DFT results

- palladium diselenide (PdSe2) [C2/c]: r2SCAN+D3(BJ) shear modulus (Hill average) 33.16 GPa, Young's modulus (Hill average) 83.59 GPa, energy relative to the octahedral (1T) structure -6.33 meV/atom, Poisson's ratio (Hill average) 0.260, longitudinal speed of sound in a polycrystal 3.772 km/s, transverse speed of sound in a polycrystal 2.147 km/s
- Rb2TlScCl6 [P4/mmm]: DFT-LDA calculated band gap 0.0 eV
- V3FeN [Cmcm]: MACE-MPA-0 (machine-learned potential) lowest optical phonon at the zone centre (negative if imaginary) 86.97 cm⁻¹
- In3GaAl2Sb6 [Cm], Cm ordered phase, 50% dissimilar pairs: r²SCAN volume 32 Å³ per atom
- Ag3P11 [Cm], under an applied pressure of 3 GPa: r²SCAN electron effective mass 0.48 electron masses
- LuAgMo2O8 [P-3m1]: GGA-PBEsol (remark: doubtful) electron effective mass 2.09 electron masses
- stannite Cu2CdSnSe4 [I-42m]: DFT-LDA volume 23 Å³ per atom; vs expt.: volume 24.26 Å³/atom (diffraction)
- Ti4CdSb [P-6m2]: optB88-vdW density of states within about 0.2 eV of the Fermi level 1.050 states/eV per atom